First-principles data

formula & symmetry & case & method & remark & result & experimental value \\
\hline
LiZn2GaS4 & I-42m & - & HSE & - & volume 20 Å³ per atom & - \\
Mg2WO5 & Cmcm, no. 63 & - & GGA-PBEsol & - & volume 12 Å³ per atom & - \\
copper (Cu) & - & -1% uniaxial deformation along [001] & r²SCAN & - & resistivity ρ at 300 K 2 μΩ-cm & unstrained Cu (Fm-3m): resistivity 1.72 μΩ cm (bulk) \\
ordered Ba0.5Sr0.5Ir2Ge2 & Cmmm, no. 65 & with the lattice vectors of SrCaIr4Ge4 & GGA-PBEsol & - & lowest zone-center optical phonon frequency (negative if imaginary) 87.76 1/cm & - \\
sodium ozonide (NaO3) & P2_1, no. 4 & -1% uniaxial deformation along [001] & HSE & doubtful: it relaxed to a cell whose proportions differ from the given one's by over 8% & calculated band gap 0.0 eV & - \\
GdTmIn & P63/mmc & - & HSE & doubtful: it includes the strain energy of another functional's geometry & formation energy referenced to the P63/mmc phases of Tm2In and Gd2In 92.67 meV atom⁻¹ & - \\
NbWMo2Si8 & Pmmm, no. 47 & - & GGA-PBEsol & - & resistivity ρ at 300 K 23 μΩ-cm & - \\
Ag8B3C & Pm-3m, no. 221 & - & PET-OMAD-S (machine-learned potential) & - & ΘD (elastic) 309.6 K & - \\
V2Se5 & P2_1/m, no. 11 & - & r²SCAN & doubtful: it includes the strain energy of another functional's geometry & formation enthalpy -0.5 eV/atom & - \\
CaCu2P4 & I4/mmm & - & GGA-PBEsol & - & density of states N(E) averaged over approximately EF ± 0.2 eV 0.344 states/eV per atom; modulus of rigidity (Hill average) 23.35 GPa; Hill Young's modulus EH 64.61 GPa; c11 151.8 GPa; c12 59.41 GPa; c13 74.37 GPa & - \\
Mg2La & Fd-3m, no. 227 & - & r²SCAN & - & volume 28 Å³ per atom & volume 28.49 Å³/atom (295 K, diffraction) \\
NbCu2 & Immm, no. 71 & - & GGA-PBEsol & - & volume 13 Å³ per atom & - \\
ScHf2N & Cmmm, no. 65 & - & HSE & - & volume 18 Å³ per atom & - \\
ordered Nb2Ge0.5Si0.5N & P-6m2, no. 187 & - & PET-OMAD-S (machine-learned potential) & - & volume 14 Å³ per atom & - \\
MoSSe & Cm, no. 8 & (100)-plane biaxial strain: +1.5% & OFR2 & - & calculated band gap 0.7 eV & MoSSe (Janus 1H monolayer, P3m1): optical gap 1.75 eV (monolayer, 77 K, photoluminescence) \\
K3H2Cl & P-3m1 & - & r²SCAN & - & ρ_calc 1.663 g/cc; average nearest-neighbor distance 2.923 Å; a 4.171 Å; c-axis length 10.26 Å; ⟨d⟩ from the Cl site to its 6 NNs 3.087 Å & - \\
ordered Lu2Te1.5S1.5 & Pm, no. 6 & - & PET-MAD-S 1.6 (machine-learned potential) & - & formation enthalpy -1.9 eV/atom & - \\
ordered Sn0.1Ge0.3Si0.6 & I-4m2, no. 119 & - & GFN1-xTB (tight binding) & without LO-TO splitting & highest phonon wavenumber at q = 0 (without LO–TO splitting) 461 1/cm & - \\
MoFeCoPb & F-43m, no. 216 & - & GGA-PBEsol & - & ΘD (elastic) 275.2 K & - \\
ScAl2N3 & P3m1, no. 156 & at 16 gigapascals & HSE & - & calculated lowest direct band-gap energy E_dir 4.332 eV & - \\
TiPt4Al & Cmmm, no. 65 & (001)-plane biaxial strain: +1% & r²SCAN & without LO-TO splitting & highest phonon wavenumber at q = 0 (without LO–TO splitting) 362 1/cm & - \\
BaSnBiTaO6 & Cm, no. 8 & - & GGA-PBEsol & doubtful & reciprocal of the direction-averaged inverse hole effective mass 1.466 m₀ & - \\
zinc hexafluorostannate (ZnSnF6) & R-3, no. 148 & (0001)-plane biaxial strain: +3% & TASK & - & calculated lowest direct band-gap energy E_dir 5.985 eV & - \\
BaCu2In & R-3m & - & GGA-PBEsol & - & lowest zone-center optical phonon frequency (negative if imaginary) 56.37 1/cm; ab-plane electron-phonon resistivity at 300 K 19.35 μΩ-cm; c-axis resistivity due to electron-phonon scattering at 300 K 114.6 μΩ-cm; electron-phonon coupling parameter 0.548; 300 K electron mean free path 5.643 nm & - \\
Cs2PdI6 & Fm-3m, no. 225 & - & AM05 & - & volume 39 Å³ per atom & - \\
pyrite-type osmium dioxide & - & - & r²SCAN & - & volume 10 Å³ per atom & OsO2 (P42/mnm): volume 10.75 Å³/atom (diffraction) \\
AgSn2 & P63/mmc & - & r²SCAN & - & volume 24 Å³ per atom & - \\
PdAu3 & I4/mmm, no. 139 & - & EAM (force field) & - & E − E(Pmm2) -5.150 meV atom⁻¹ & - \\
YScIn2N4 & C2/m, no. 12 & - & r²SCAN+D3(BJ)-ATM & - & volume 13 Å³ per atom & - \\
MgZn2C3N6 & C2/m, no. 12 & - & GGA-PBEsol & doubtful: it relaxed to a cell whose proportions differ from the given one's by over 8% & reciprocal of the direction-averaged inverse hole effective mass 0.843 m₀; modulus of rigidity (Hill average) 29.37 GPa; Hill Young's modulus EH 81.25 GPa; frequency of the highest optical mode at Γ in the computed cell 2100 1/cm; formation energy referenced to the R-3m phases of MgCN2 and ZnCN2 0.994 meV atom⁻¹; ν (Hill average) 0.383 & - \\
FeNi4 & Immm & -1.5% biaxial strain in the (100) plane & GGA-PBEsol & - & lowest zone-center optical phonon frequency (negative if imaginary) 127.3 1/cm & - \\
Ta2NiIrPt2Zn2 & C222, no. 21 & - & HSE & - & calculated band gap 0.0 eV & - \\